Calculated properties

MACE-MPA-0+D3(BJ) (machine-learned potential) run on In8PAs7 (I-42m) (remark: without LO-TO splitting) finished: top zone-centre optical mode = 315 1/cm
GFN1-xTB (tight binding) run on WMo3S3Se5 (P3m1, no. 156), -1.5% biaxial strain in the (0001) plane (remark: doubtful: it relaxed to a cell whose proportions differ from the given one's by over 8%) finished: average volume per atom = 18.3 Å3/atom
PET-OMat-S (machine-learned potential) run on Li4VH4 (I4/m, no. 87) (remark: not the ground state; doubtful: it relaxed to a cell whose proportions differ from the given one's by over 8%; without LO-TO splitting) finished: top zone-centre optical mode = 1248 1/cm
DFT-PBEsol run on MgTiO3 (C2/m, no. 12), +4.5% biaxial strain in the (001) plane (remark: without LO-TO splitting) finished: top zone-centre optical mode = 783 1/cm; vs measured: unstrained MgTiO3 (R-3): highest zone-centre phonon 714 cm⁻¹ (powder, 293 K, Raman spectroscopy)
PET-OMAD-S+D3(BJ) (machine-learned potential) run on PbBrI (F-43m), at 4 GPa finished: minimum optical phonon frequency ω_min at the Γ point (imaginary modes negative) = 81.78 1/cm
PBE+U run on GdNi7Au2Ag2 (R-3m, no. 166) finished: a = 5.039 angstrom, lattice constant c = 24.17 angstrom
DFT-PBEsol run on TaVS5 (Pm, no. 6), at 3 GPa finished: a = 4.551 angstrom, b lattice parameter = 3.991 angstrom, lattice constant c = 7.293 angstrom, density ρ = 4.924 g/cc, average nearest-neighbor distance = 2.278 angstrom, distance from sulfur to the closest atom in its first coordination shell = 2.209 angstrom
DFT (LDA) run on InGa5N6 (P3m1, no. 156) (remark: doubtful: it includes the strain energy of another functional's geometry) finished: enthalpy of formation = -0.59 eV atom⁻¹